First-principles data

1. Ni in Fm-3m, (001) surface, 10.6 Å film: DFT-PBEsol work function 5.0 eV; vs expt.: work function 5.22 eV ((001) face)
2. HfC, (110) film, about 10 Å thick, with Ti for the outermost Hf: DFT-PBE work function 4.0 eV
3. MoP in P-6m2, (11-20) surface, 6.5 Å film: DFT-PBE work function 4.6 eV
4. lead silicide Pb₂Si in Imm2, (010) surface plane, 20.8 Å film: MS2 (remark: doubtful: the cells may differ in a second way, such as a distortion that only some of them made, so their differences needn't come from the stated change) work function 3.9 eV
5. ordered CoGe₀.₅Si₀.₅ in P2₁, (001) surface plane, 4.5 Å film: DFT (LDA) work function 4.9 eV
6. intermetallic Ta₆Mo in C2/m, (001) surface plane, 14.5 Å film: DFT-PBE work function 3.8 eV
7. SnTiZr₂S₅Se₃, two-dimensional structure: DFT-PBEsol (remark: doubtful) work function 5.9 eV
8. zirconium boride ZrB₂, slab model of the (11-20) surface, about 9 Å thick: PW91 work function 4.0 eV
9. Co2NiSi6 in I4/mmm, (100) surface, 3.8 Å film: DFT (r2SCAN) work function 4.8 eV
10. face-centered cubic Pd, (111) surface plane, 11.4 Å film: DFT-PBE work function 5.2 eV; vs expt.: work function 5.68 eV (single crystal, (111) face, photoelectron threshold yield in ultrahigh vacuum)
11. RuVO4 in P21/c, (010) surface, 7.2 Å film: DFT (r2SCAN) work function 5.5 eV
12. Au in Fm-3m, (111) surface plane, 4.7 Å film: MS2 work function 5.4 eV; vs expt.: work function 5.31 eV (fcc, (111) face)
13. intermetallic Fe₂CoAl in P4/mmm, (110) surface plane, 5.8 Å film: DFT-PBEsol work function 4.7 eV
14. ruthenium nickel silicide RuNiSi₂ in P2₁, (100) surface plane, 13.7 Å film: DFT-PBEsol work function 4.5 eV
15. intermetallic TiTaW₂ in Cmm2, (010) surface plane, 9.0 Å film: DFT-PBE work function 4.7 eV
16. ZrHfCN in R3m, (11-20) surface plane, 9.8 Å film: DFT (r2SCAN) work function 3.1 eV
17. intermetallic MgIn₂ in C2/m, (010) surface plane, 4.3 Å film: DFT-PBEsol (remark: doubtful) work function 3.8 eV
18. ZrNiSi2 in Pmn21, (100) surface, 5.8 Å film: DFT-PBE work function 4.1 eV
19. marcasite-type RuSb2 in Pnnm, (010) surface, 13.3 Å film: DFT-PBE work function 4.6 eV
20. intermetallic RuPt in P-6m2, (11-20) surface plane, 6.8 Å film: r2SCAN+rVV10 work function 5.1 eV
21. Cd₂AsPSe₆, neutral Cd-site vacancy (site 2 of 2) in a sheet, 30-atom cell: WC (remark: doubtful) work function 5.9 eV
22. Hf2ZrS3Se3, neutral S vacancy (next to 1 Hf and 2 Zr) in a sheet, 27-atom cell: DFT-PBE work function 4.9 eV
23. β-brass (ZnCu), (110) surface plane, 8.2 Å film: DFT-PBEsol work function 4.8 eV
24. iridium cobalt silicide IrCoSi₂ in P2₁, (001) surface plane, 4.6 Å film: DFT-PBE work function 4.7 eV
25. zirconium telluride ZrTe₂ in P-3m1, two-dimensional structure, 2 layers: DFT (LDA) work function 5.2 eV
26. titanium vanadium telluride TiVTe₄, two-dimensional structure: DFT (r2SCAN) (remark: doubtful) work function 4.9 eV
27. titanium tantalum germanide TiTaGe₂ in Amm2, (010) surface plane, 6.0 Å film: DFT-PBE work function 3.9 eV
28. NbSSe in R3m, two-dimensional structure, 1 layer: DFT-PBE (remark: doubtful) work function 5.6 eV
29. chromium titanium nitride CrTiN₂ in P4/mmm, (110) surface plane, 8.3 Å film: DFT-PBEsol work function 3.4 eV
30. palladium nickel gallium arsenide PdNiGaAs in Pmn2₁, (010) surface plane, 5.6 Å film: r2SCAN+rVV10 work function 5.1 eV
31. ordered RuGe₀.₅Si₀.₅, slab model of the (100) surface, about 10 Å thick, with Pb for the outermost Ge: DFT-PBEsol work function 4.2 eV
32. NiAs-type CuSn, (10-10) surface plane, 7.1 Å film: DFT (r2SCAN) work function 4.3 eV